Computed values

Task: estimate the GLLB-SC result for trigonal Mo2Se3Te in P3m1.
Answer: directional harmonic mean hole mass ⟨1/mh*⟩⁻¹ 1.175 m_e

Q: What does DFT (PBEsol) give for trigonal Mg2STe in P3m1?
A: The bulk modulus is 44 GPa.

Task: estimate the vdW-DF2 result for orthorhombic WSnO5 in Pmn21 ((001) biaxial strain, ε = -3%) (remark: doubtful).
Answer: directional harmonic mean hole mass ⟨1/mh*⟩⁻¹ 2.137 m_e

Task: estimate the DFT (PBE) result for tetragonal ScAgSe2 in P4/mmm.
Answer: crystal density 5.988 g/cm³, mean nearest-neighbour distance 2.756 angstrom, lattice parameter a 3.954 angstrom, lattice constant c 5.513 angstrom and average of the 6 shortest interatomic distances from the Sc site 2.783 angstrom
As measured, ScAgSe2 (orthorhombic, AgErSe2 type, P212121) has a density of 5.33 g/cm³ (X-ray density).

Task: estimate the rev-vdW-DF2 result for trigonal ZnPbSSe in P3m1 (-3% axial strain in the [0001] direction).
Answer: avg. transverse strain εT 0.077 %

Q: What does DFT (PBEsol) give for ferroelectric orthorhombic HfO2 (+3% equibiaxial strain in (001), other strain components zero)?
A: The computed energy band gap is 4.3 eV.
Measurements on unstrained HfO2 (phase not stated) find a band gap of 5.8 eV (approximate).

Q: What does PBE+D4 give for wurtzite CuI in P63mc?
A: The bulk modulus is 44 GPa.
As measured, CuI (F-43m) has a bulk modulus of 36.6 GPa (powder, high-pressure neutron diffraction).

Q: What does DFT (PBEsol) give for trigonal GaIn3N4 in P3m1 (-0.8% axial strain in the [0001] direction)?
A: The computed energy band gap is 0.0 eV.